First-principles data

Formula  Space group  Case  Method  Remark  Result  lab value
Cd3In2GeO8  Cm, no. 8  neutral missing O atom (VO) (site 7 of 8), 28-atom supercell, elemental reference states  MACE-MPA-0 (machine-learned potential)  -  formation energy E_f 3.13 eV  -
HfNb2Sn  P2_1/m, no. 11  (010)-oriented surface, 7.2 Å thick film  DFT-HSE06  -  work function 3.81 eV  -
DyAl  Pm-3m  (110) surface, 5.0 Å film  PBEsol+SOC  -  N(E) within ~0.2 eV of EF 3.889 states/eV per atom; largest local magnetic moment (spin contribution) 4.502 Bohr magnetons; largest single-atom μ_orb (magnitude) 2.826 Bohr magnetons  -
HgZn4S5  I-4  neutral S vacancy (next to 1 Hg and 3 Zn), 30-atom cell, from the pure elements  WC  doubtful: it includes the strain energy of another functional's geometry  formation energy E_f 2.89 eV  -
M-YTaO4  C2/c  -  HISS  -  calculated largest energy gap near the Fermi level 6.566 eV; calculated occupied-unoccupied gap 6.566 eV  band gap = 5.0 eV (transmittance)
2H-WSe2  -  Rh substituting for W (RhW), 1 out of 8  r²SCAN+D3(BJ)  -  substitution energy 2.43 eV  -
Hf3Co2Au3  P-62m  -  r²SCAN+rVV10  -  N(E) within ~0.4 eV of EF 0.597 states/eV per atom  -
TlPtAsO6  P312  (11-20) surface, 7.6 Å film  DFT-r2SCAN  -  ionization energy 7.09 eV  -
FrRbO4  C2/m  -  DFT-PBEsol  -  volume 20.9 Å^3/atom  -
Mg2VRh5B2  P4/mbm, no. 127  Fe substituting for vanadium (Fe_V), 1 out of 4  DFT-PBEsol  -  substitution energy 0.47 eV  -
Ga7CuTe9  P1, no. 1  closely spaced dopants  DFT-HSE06  doubtful: it includes the strain energy of another functional's geometry  pair interaction energy (negative = attractive) -3.051 eV  -
TiSiO4  P2_1/c, no. 14  (010)-oriented surface, 8.8 Å thick film  DFT-PBEsol  -  ionization energy 7.73 eV  -
La2RhAl4Ge2  C2/m, no. 12  neutral missing Ge atom (VGe), 36-atom supercell, elemental reference states  DFT-PBEsol  -  formation energy E_f 2.45 eV  -
Nb4RuRhAl6  P-3m1, no. 164  -  DFT (LDA)  doubtful: the average over energy may be far from the value at the Fermi level itself, and can even change the other way  N(E) within ~0.4 eV of EF 0.584 states/eV per atom  -
Ca3Ag2Al7  R-3m, no. 166  neutral missing Ca atom (VCa) (16-fold site), 48-atom host supercell  DFT-HSE06  -  N(E) within ~0.4 eV of EF 0.337 states/eV per atom  -
AgAsO3  R-3, no. 148  (10-11)-oriented surface, 12.4 Å thick film  DFT (LDA)  -  conduction band minimum below the vacuum level 5.91 eV  -
GeO2  I4/m, no. 87  vanadium substituting for Ge, 12.5% V-doped  DFT-PBEsol  -  net spin magnetisation per cell 1 Bohr magnetons; largest local magnetic moment (spin contribution) 0.792 Bohr magnetons  -
wollastonite-type CaGeO3  -  Mn substituting for Ge (MnGe) (site 2 of 3), 1 out of 6  WC  -  net spin magnetisation per cell 3 Bohr magnetons; largest local magnetic moment (spin contribution) 2.500 Bohr magnetons  -
Sc6FeSe2  P-62m, no. 189  (10-10)-oriented surface, 6.3 Å thick film  DFT-HSE06  -  work function 3.14 eV  -
NaLi2WO3F3  R3, no. 146  -  DFT-PBEsol  -  E_form -2.58 eV atom⁻¹  -
KCuBi2S4  P21  Ag substituting for K, 1 in 4  DFT-r2SCAN  -  substitution energy 3.05 eV  -
Sr2Au3Al6  P-62m, no. 189  -  r²SCAN+SOC  doubtful: it includes the strain energy of another functional's geometry  E_form -0.59 eV atom⁻¹  -
Ni3InSnSe2  R-3m, no. 166  neutral antisite Sn on the In sublattice (SnIn), 28-atom supercell, elemental reference states  SevenNet-0 (machine-learned potential)  -  formation energy E_f 0.17 eV  -
MnSnS4  P2/m, no. 10  two-dimensional (2D) nanosheet, 2-layer stack  rVV10  -  magnetic moment 0.48 μB per atom  -
HfZrGe2As2  P4mm, no. 99  neutral antisite Hf on the Zr sublattice (HfZr), 24-atom supercell, elemental reference states  DFT-r2SCAN  -  formation energy E_f 0.32 eV  -
Cu5AgSn2Sb2  Pm, no. 6  -  DFT-HSE06  -  calculated energy band gap 0.00 eV  -
Rb2MgHF3  Immm, no. 71  (100)-oriented surface, 6.1 Å thick film  DFT-HSE06  -  calculated smallest valence-to-conduction band gap at the same k-point 4.579 eV  -
Ti5Sn3  P63/mcm  Mn substituting for Ti (15-fold site), 1 in 20  DFT-PBEsol  -  N(E) within ~0.4 eV of EF 0.899 states/eV per atom; near-EF spin polarization 1.07 %; net spin magnetisation per cell 3.942 Bohr magnetons; largest local magnetic moment (spin contribution) 3.478 Bohr magnetons  -
Co2NiPd2Pt5Cu6  P1  -  EAM (force field)  -  shear sound speed (polycrystalline) 1.927 km/s; Debye temperature ΘD from the average sound velocity 274.4 K  -
ScInTe2  R-3m, no. 166  (10-10)-oriented surface, 10.8 Å thick film  N12  doubtful: it includes the strain energy of another functional's geometry  surface energy 0.53 J m-2  -
CaVF4  I4_1md, no. 109  O substituting for F (O_F) (next to 1 Ca and 2 V), 1 out of 16  DFT-r2SCAN  -  net spin magnetisation per cell 11 Bohr magnetons; largest local magnetic moment (spin contribution) 2.408 Bohr magnetons  -
In3GaP3As  Amm2, no. 38  neutral antisite Ga on the As sublattice (GaAs), 32-atom host supercell  HLE16  doubtful  net spin magnetisation per cell 2.002 Bohr magnetons  -